Simulation summary

α-UH2O4 (+3% biaxial strain parallel to (100), zero out-of-plane strain) was studied in PBEsol, where its ε(0) equals 10.5.
BaB2O4 (BBO) (R3c) (+2% [0001] uniaxial strain, lateral dimensions fixed) was studied in r2SCAN, where its ε(0) equals 7.9. In the lab, unstrained BaB2O4 (β, R3c) shows a static permittivity of 8.1 (single crystal, along c, unclamped (constant stress)).
Within PBEsol, Be2CuGaTe4 (I-42m) is found to have an ε(0) of 11.4.
MgWO4 (magnesium tungstate) (I4_1/a) was studied in PBEsol, where its ε(0) equals 21.7. In experiments on MgWO4 (P2/c), the static permittivity is 18 (298 K, eps22 component, 5-500 kHz).
Within r²SCAN+D3(BJ), Zr3Pt4As4 (I-42m) (remark: doubtful) is found to have an ε(0) of 19.4.
Within PBEsol, Ca2NiPtO6 (P-3m1) (remark: doubtful) is found to have an ε(0) of 23.2.
Within PBEsol, PbFCl-type lanthanum fluorosulfide (remark: doubtful) is found to have an ε(0) of 17.3.
CaTeO4 (calcium tellurate) (I4_1/a) was studied in PBEsol, where its ε(0) equals 16.6.
RbBe4As3 (P4/mmm) was studied in PBEsol (remark: doubtful), where its ε(0) equals 16.2.
LiHg2AlSe4 (I-4) was studied in PBEsol (remark: doubtful), where its ε(0) equals 14.3.
Within r2SCAN, Li2SiF6 (lithium hexafluorosilicate) (P321) is found to have an ε(0) of 6.1.
BaSrTi2O6 (BST50) (P4mm) (biaxially strained by -0.8% in the (001) plane) was studied in PBEsol, where its ε(0) equals 200.4. Experimentally, unstrained Ba0.5Sr0.5TiO3 (alloy, Pm-3m) has a static permittivity of 1164 (dielectric measurement at 1 kHz).